Task: estimate the PBEsol result for Zn4Se3Te (P3m1).
Answer: calculated smallest valence-to-conduction band gap at the same k-point 0.481 eV

Task: estimate the HSE06+D3(BJ) result for AlInSSe (Pm).
Answer: calculated smallest valence-to-conduction band gap at the same k-point 1.962 eV

Q: What does WC give for Ba2GeSe4 (Ama2) ((001) in-plane biaxial strain of -2.4%, no out-of-plane cell relaxation)?
A: The calculated smallest valence-to-conduction band gap at the same k-point is 1.855 eV.

Q: What does B1WC give for MgCu2GeSe4 (I-4)?
A: The calculated smallest valence-to-conduction band gap at the same k-point is 1.326 eV.

Q: What does HSE06 give for tetragonal MoBaO4 (uniaxial strain ε = +1.6% along [100])?
A: The calculated smallest valence-to-conduction band gap at the same k-point is 5.566 eV.
Experimentally, unstrained MoBaO4 (I41/a) has a band gap of 4.43 eV (Urbach fit of absorption edge).

Task: estimate the HSE06 result for thortveitite-type Lu2Si2O7 (+3% biaxial strain parallel to (100)).
Answer: calculated smallest valence-to-conduction band gap at the same k-point 6.414 eV
In the lab, unstrained Lu2Si2O7 (C2/m) shows an optical gap of 7.15 eV (10 K, exciton peak in synchrotron VUV luminescence excitation).

Task: estimate the B3LYP result for monoclinic Cu2SiS3 (Cc) ((001) in-plane biaxial strain of +3%, no out-of-plane cell relaxation).
Answer: calculated smallest valence-to-conduction band gap at the same k-point 2.602 eV
Experimentally, unstrained Cu2SiS3 (Cc) has a band gap of 2.56 eV (powder).

Q: What does HSE06 give for Ag3SiF7 (Cm) (+1.5% biaxial strain parallel to (100))?
A: The calculated smallest valence-to-conduction band gap at the same k-point is 3.249 eV.

Task: estimate the HSE06 result for Al2MgO4 spinel (-3% biaxial strain parallel to (110)).
Answer: calculated smallest valence-to-conduction band gap at the same k-point 7.369 eV

Task: estimate the HSE06 result for SnAu2S2Se (Cmc2_1).
Answer: calculated smallest valence-to-conduction band gap at the same k-point 2.261 eV

Task: estimate the HSE12s result for NaGaTe2 (P-4m2).
Answer: calculated smallest valence-to-conduction band gap at the same k-point 1.228 eV

Task: estimate the HISS+SOC result for AgTaF6 (silver tantalum fluoride) (P4_2/mcm).
Answer: calculated smallest valence-to-conduction band gap at the same k-point 6.315 eV

Task: estimate the DD-PBE0 result for Ca3GeO5 (P-43m) (in the Sr3GeO5 lattice).
Answer: calculated smallest valence-to-conduction band gap at the same k-point 4.849 eV

Q: What does DD-RSH-CAM give for MgHfSiO5 (C2/c)?
A: The calculated smallest valence-to-conduction band gap at the same k-point is 8.419 eV.

Q: What does optB88-vdW give for Bi2O2Se (I4/mmm)?
A: The calculated smallest valence-to-conduction band gap at the same k-point is 1.254 eV.

Q: What does PBE0 give for Ta2O5 (tantalum oxide) (Pmmn) (under 10 GPa pressure)?
A: The calculated smallest valence-to-conduction band gap at the same k-point is 4.990 eV.
In the lab, Ta2O5 (Amm2) at ambient pressure shows a band gap of 4.0 eV (powder, diffuse reflectance).

Task: estimate the PBEsol result for HgSnBaO2Cl2 (Cm).
Answer: calculated smallest valence-to-conduction band gap at the same k-point 2.508 eV

Q: What does r²SCAN give for Zn3PbSe2Te2 (Cm)?
A: The calculated smallest valence-to-conduction band gap at the same k-point is 1.630 eV.

Task: estimate the HISS result for Al4Ga2N3As3 (Cm) (uniaxial strain ε = +1.6% along [100]) (remark: doubtful: this method may have relaxed the cell to another structure than the given one).
Answer: calculated smallest valence-to-conduction band gap at the same k-point 1.190 eV, energy relative to the unstrained structure -5.705 meV/atom and σ (uniaxial, tension positive) -4.991 GPa

Task: estimate the TASK result for Zn2MgRbKSe4 (Cm).
Answer: calculated smallest valence-to-conduction band gap at the same k-point 3.937 eV

Q: What does HSE06 give for SrMg2SbBi (P3m1) (in the BaMg2SbBi lattice)?
A: The calculated smallest valence-to-conduction band gap at the same k-point is 1.262 eV.

Q: What does GW (G0W0 from r2SCAN) give for Ga3CuAs2Te2 (P-4m2) (+0.5% biaxial strain parallel to (110))?
A: The calculated smallest valence-to-conduction band gap at the same k-point is 0.662 eV.

Task: estimate the HSE06 result for PbSiAs2 (I-42d).
Answer: calculated smallest valence-to-conduction band gap at the same k-point 0.473 eV

Q: What does PBEsol give for Al2B3N5 (Imm2) (+1% biaxial strain parallel to (001))?
A: The calculated smallest valence-to-conduction band gap at the same k-point is 3.014 eV.